formula	space group	system	measured	theory	remark	result
CSe2	P4_2/mnm	-	-	HSE06+D3	-	theoretical band gap 3.23 eV
TiP2O6F2	P-3	at 1.5 GPa	-	rev-vdW-DF2	-	V/N 12.5 Å^3/atom
KH2PO3S	Cm	+3% biaxial strain in the (001) plane, other dimensions held	-	vdW-DF	-	CBM effective mass 0.46 m_0
sudovikovite (PtSe2)	-	-	volume = 20.18 Å³/atom (diffraction)	vdW-DF2	-	V/N 25.0 Å^3/atom
eta-Sn4Au	Ccce	+1% uniaxial strain along [010]	unstrained Sn4Au (Aea2): volume = 24.84 Å³/atom (diffraction)	PET-MAD-S 1.6 (machine-learned potential)	-	V/N 25.7 Å^3/atom
Nb11Cr intermetallic	Cmmm	-	-	PBEsol	-	elastic-constant Debye temperature T_D 227.8 K
titanium tin sulfide (TiSn2S6)	R-3	-	-	r2SCAN+D3(BJ)	-	E_form -0.85 eV atom⁻¹
K2NiF4-type Ca2GeO4	-	+1.5% biaxial strain in the (001) plane	-	r2SCAN	-	theoretical band gap 3.73 eV
COTe	R3m	-1% uniaxial strain along [11-20]	-	vdW-DF-cx	-	energy relative to the unstrained structure 0.155 meV atom⁻¹; uniaxial normal stress (compression negative) -0.072 GPa
Hf8GaN4	I4/m	-	-	r2SCAN	doubtful	E_form -1.26 eV atom⁻¹
ordered MgAs0.5P3.5	P1	-2% uniaxial strain along [001]	-	r2SCAN	-	energy relative to the unstrained structure 3.061 meV atom⁻¹; uniaxial normal stress (compression negative) -2.411 GPa
Hg3BeSTe3	R3m	-	-	r2SCAN	-	bulk modulus 47 GPa
Cs2Li4Ac2BiSb3	Cm	-	-	PET-MAD-S 1.6 (machine-learned potential)	-	E_form -0.92 eV atom⁻¹
Ta2MnIn intermetallic	P4/mmm	-	-	AM05	-	lowest Γ-point phonon frequency excluding acoustic modes (imaginary reported as negative) 71.88 cm^-1
AgCu4Mg3Zn	Fmm2	-	-	r2SCAN	-	E_form -0.02 eV atom⁻¹
AlLiSiGeO6	P2	+1% biaxial strain in the (010) plane, other dimensions held	-	PBEsol	-	CBM effective mass 0.51 m_0